* KUVO6 (P21/c): r2SCAN meta-GGA mean atomic volume 15.9 Å^3/atom [lab value: volume = 15.65 Å³/atom (diffraction)]
* Rb6CuZnNb3Te12 (P-1): r²SCAN+rVV10 mean atomic volume 38.2 Å^3/atom